First-principles data

InPt3 [Cmmm]; r2SCAN+SOC; volume: 16 Å³ per atom [experiment: InPt3 (Pm-3m): volume = 15.86 Å³/atom (diffraction)]
B2PAs [P-4m2], +3% shear deformation between [100] and [001]; HSE; calculated band gap: 1.6 eV
Heusler Co2MnGa [Fm-3m]; HSE; net magnetic moment: 1.9 μB per atom [experiment: saturation moment per atom = 1 μB (cubic Heusler)]
AlIn2N3 [P-3m1], -1.6% biaxial strain parallel to (0001); SCAN; volume: 11 Å³ per atom
Au2GeTe3 [Imm2]; PET-OMat-S (machine-learned potential); volume: 31 Å³ per atom
V2HfSrO8 [C2/m]; HLE17; calculated band gap: 3.1 eV
Zn4V3 [P6/mmm]; HISS; volume: 14 Å³ per atom
In4SSeTe4 [Pm]; LDA; density of states within about 0.2 eV of the Fermi level: 0.304 states/eV per atom
Zn2HgCd2Se5 [R3m]; GGA-PBEsol (remark: without LO-TO splitting); highest zone-center phonon frequency: 226 cm⁻¹
GaSn2Zr [I4/mmm]; LDA; elastic constant C44: 13.26 GPa
Ru2TiY [P4/mmm]; r2SCAN+D3(BJ); resistivity times mean free path, ρλ (in the basal plane): 10.82 10⁻¹⁶ Ω m²; resistivity times mean free path, ρλ (along c): 12.10 10⁻¹⁶ Ω m²
CuAu2In [P4/mmm]; r²SCAN; bulk modulus: 128 GPa
Ru2TiGe [Fm-3m], +5.4% shear deformation between [110] and [001]; HSE (remark: doubtful); calculated smallest direct gap: 0.634 eV
Sn3Fe3Ru3TiHf2 [Imm2], keeping the Hf2TiRu3Fe3Ge3 lattice; r²SCAN (remark: without LO-TO splitting); highest zone-center phonon frequency: 314 cm⁻¹
ZnHgSeS [Cc], uniaxially strained by -2.4% along [010]; MACE-MPA-0 (machine-learned potential); energy relative to the unstrained cell: 2.380 meV/atom; uniaxial stress, positive in tension: -1.259 GPa
GaAgSc [P-6m2]; HSE; bulk modulus: 90 GPa